Calculated properties

- GaRbH4 [F-43m], -0.5% isotropic strain within the (111) plane: HSE06 calculated band gap 5.88 eV
- Lu2TeSeH2 [P-6m2]: HISS calculated band gap 2.54 eV
- YRbSTe [R3m], keeping the CsYSTe lattice: HSE06 calculated band gap 2.08 eV
- ordered Mg0.5Zn0.5O [Cmmm]: PBEsol+D3(BJ)+U calculated band gap 2.40 eV [observed: Mg0.5Zn0.5O (alloy): band gap = 4.5 eV (film, metastable solid solution)]
- Ga3AlN4 [P-43m], +0.8% biaxial strain in the (001) plane: HSE06 calculated band gap 3.53 eV [observed: Ga3AlN4 (alloy, P63mc): band gap = 3.95 eV (film, 106 nm, 300 K, spectroscopic ellipsometry)]
- 1T-tin diselenide [P-3m1], under uniaxial strain of +1.5% in the [1-100] direction: r2SCAN+D3(BJ) calculated band gap 0.83 eV [observed: unstrained SnSe2 (P-3m1): band gap = 1.23 eV (piezoreflectance and absorption)]
- tetrataenite (FeNi): vdW-DF2 calculated band gap 0.00 eV
- ScGe2SbS5 [Cm]: HSE06 calculated band gap 1.70 eV